Calculated properties

compound & symmetry & case & functional & remark & result & experimental value \\
\hline
Ag4CuNiGe2 & Pmm2 & - & PW91 & doubtful: it includes the strain energy of another functional's geometry & heat of formation 0.11 eV atom⁻¹ & - \\
orthorhombic Zr₂ScLuO₇ & Imma & - & PBEsol & without LO-TO splitting & maximum zone-center phonon frequency (no LO-TO splitting) 788 1/cm & - \\
HfSiC2 & P3m1 & - & PBEsol & - & cell volume per atom 13.0 Å³ per atom & - \\
Ti3MoN2 & Imm2 & - & PBEsol & doubtful: it includes the strain energy of another functional's geometry & heat of formation -1.22 eV atom⁻¹ & - \\
cubic PdBe₅ & F4̄3m & - & r²SCAN+rVV10 & - & density of electronic states g(E) within roughly 0.2 eV on either side of the Fermi level 0.141 states/eV per atom & - \\
hexagonal WCrN₂ & P6̄m2 & -1.5% biaxial strain in the (0001) plane, other dimensions held & revPBE & - & density of electronic states g(E) within roughly 0.2 eV on either side of the Fermi level 0.728 states/eV per atom; average Fermi velocity 3.376 10⁵ m/s; spin polarisation of the electronic states near the Fermi level 25.92 %; maximum site-projected spin moment 0.683 Bohr magnetons & - \\
HfSe2 & P63/mmc & - & PET-OMat-S (machine-learned potential) & doubtful: it includes the strain energy of another functional's geometry & heat of formation -1.14 eV atom⁻¹ & - \\
Pd4Au3Ag2Sn3 & P-3m1 & -1.2% biaxial strain in the (11-20) plane & PBEsol & - & density of electronic states g(E) within roughly 0.4 eV on either side of the Fermi level 0.390 states/eV per atom; strain energy E_s 2.648 meV atom⁻¹; average in-plane stress (tensile positive) -2.182 GPa & - \\
orthorhombic GeSiO₄ & Cmmm & +1.5% uniaxial strain along [100], other dimensions held & PBEsol & without LO-TO splitting & maximum zone-center phonon frequency (no LO-TO splitting) 856 1/cm & - \\
orthorhombic SnSrS₃ & Pnma & +4.5% uniaxial strain along [100] & PBE & - & electron effective mass m* 0.56 m_e & - \\
cinnabar (mercury(II) sulfide) & P3₂21 & - & PBE+D3(BJ) & - & elastic stiffness coefficient c13 15.53 GPa; elastic stiffness coefficient c33 47.74 GPa; elastic stiffness coefficient c44 19.07 GPa; Poisson's ratio (Voigt–Reuss–Hill average) 0.238 & C13 8.66 GPa (cinnabar, single crystal), C33 48.6 GPa (α, 300 K), C44 21.4 GPa (α (cinnabar), single crystal, constant electric field) \\
cubic SnSiO₄ & F4̄3m & at 1.5 GPa & MACE-MPA-0 (machine-learned potential) & - & cell volume per atom 22.6 Å³ per atom & - \\
Hf4SSe7 & Cm & +2.4% biaxial strain in the (100) plane, other dimensions held & rev-vdW-DF2 & doubtful & electron effective mass m* 0.55 m_e & - \\
Co6Pd & P-3m1 & +0.75% biaxial strain in the (0001) plane & PBEsol & - & cell volume per atom 11.2 Å³ per atom & - \\
cubic SnMg₄SiO₈ & F4̄3m & - & vdW-DF-C09 & doubtful & reciprocal of the direction-averaged inverse hole effective mass 3.663 m_e & - \\
β-trisilicon tetranitride & - & +2.4% uniaxial strain along [1-100], other dimensions held & GFN1-xTB (tight binding) & - & reciprocal of the direction-averaged inverse hole effective mass 1.761 m_e; strain energy E_s 6.439 meV atom⁻¹; applied uniaxial stress (σ > 0 for tension) 7.510 GPa & - \\
rhombohedral Tl₂Cs₂I₃Cl₃ & R3m & - & HSE06@PBE & - & calculated lowest direct bandgap 1.672 eV & - \\
trigonal SnSi₃ & P3m1 & +0.8% biaxial strain in the (0001) plane & HSE06 & - & calculated lowest direct bandgap 0.474 eV & - \\
orthorhombic Sn₂SrBaSe₆ & Imm2 & - & AM05 & - & heat of formation -0.99 eV atom⁻¹ & - \\
hexagonal HfSSe & P6₃mc & on the lattice of MoSSe & PBE & - & density of electronic states g(E) within roughly 0.2 eV on either side of the Fermi level 0.572 states/eV per atom & - \\
tetragonal NiRuGe₂ & P4/mmm & +1.5% biaxial strain in the (001) plane & PBE & - & ε_⊥ (normal to the (001) plane) -1.788 % & - \\
trigonal Ge₅Si₃ & P3m1 & +1% biaxial strain in the (0001) plane & PET-MAD-S 1.6 (machine-learned potential) & without LO-TO splitting & maximum zone-center phonon frequency (no LO-TO splitting) 399 1/cm & - \\
zinkosite (zinc(II) sulfate) & - & -0.8% uniaxial strain along [010] & PBEsol & doubtful: the cell may not be fully relaxed & cell parameter a 8.636 Å; c 4.781 Å; calculated density 3.921 g/cc; mean transverse strain ε_trans 0.216 % & ZnSO4 (Pnma): a = 8.588, b = 6.74, c = 4.77 Å (298 K, X-ray powder diffraction, on the paper's own axes); unstrained ZnSO4 (zinkosite, Pnma): density 3.883 g/cm³ (298 K) \\
tetragonal NbTaK₂O₆ & P4/mmm & - & PBE & - & cell parameter a 4.027 Å; c 8.054 Å; calculated density 5.696 g/cc; mean nearest-neighbour (NN) spacing 2.178 Å; shortest center-to-vertex distance in the K coordination polyhedron 2.840 Å; first-shell K bond distance (max.) 2.855 Å & - \\